Computed values

orthorhombic Sc$_{2}$TiO$_{5}$ (Pnma, no. 62); r²SCAN; average volume per atom 9.6 Å3/atom
orthorhombic Rb$_{2}$CdO$_{2}$ (Pbcn, no. 60); r²SCAN+rVV10; average volume per atom 20.7 Å3/atom
ThGeO4 (I41/a); r²SCAN; average volume per atom 12.8 Å3/atom [observed: ThGeO4 (I41/amd): volume 14.24 Å³/atom (diffraction)]
monoclinic Ag$_{2}$TeSe$_{2}$ (C2/m, no. 12); r²SCAN+rVV10; enthalpy of formation 0.00 eV atom⁻¹
tetragonal AgCd$_{2}$AlS$_{4}$ (I$\bar{4}$, no. 82); Boltzmann equation in r²SCAN; ratio of coherence conductivity κ$_{c}$ to total lattice thermal conductivity κ$_{L}$ at 300 K (BTE with the r2SCAN functional) 6.09 %; ratio of κ$_{L}$ in the most conductive direction to that in the least conductive at 300 K (Boltzmann transport, r²SCAN) 1.18; lowest principal lattice thermal conductivity at 300 K from the phonon Boltzmann equation with r2SCAN force constants 1.56 W/mK; mean fractional phonon linewidth at T = 300 K from r²SCAN Boltzmann transport calculations 3.01 %; isotropic average of the lattice thermal conductivity tensor at 300 K (Boltzmann transport, r2SCAN meta-GGA) 1.75 W/mK
orthorhombic YNiSi$_{2}$ (Cmcm, no. 63); r²SCAN; density ρ 5.24 g/cm³; formation energy with respect to competing phases -30 meV/atom; cohesive energy per atom 5.40 eV atom⁻¹; DOS at the Fermi level 0.34 per eV per atom
wurtzite-stannite Cu$_{2}$CdSiSe$_{4}$; AMSET without the carriers' screening of phonons (r²SCAN's bands fitted to HSE06's, with spin-orbit coupling); AMSET-calculated hole mobility μ$_{h}$ at 600 K 14 cm²/(V s); (S²σ)_max for hole doping (AMSET, T = 600 K) 11.1 μW/(cm K²); p-type Seebeck coefficient S (10¹⁹ cm⁻³, 600 K, AMSET) 405 μV/K; figure of merit zT at 600 K and optimal hole doping, using an assumed value of κ$_{l}$ 0.42; hole mobility μ$_{h}$ at 600 K along the second-highest-mobility axis (AMSET) 10 cm²/(V s); hole POP scattering rate at 600 K (undoped crystal) 128.5 per ps
rhombohedral La$_{4}$N$_{3}$H (R$\bar{3}$m, no. 166); r²SCAN; theoretical band gap 0.00 eV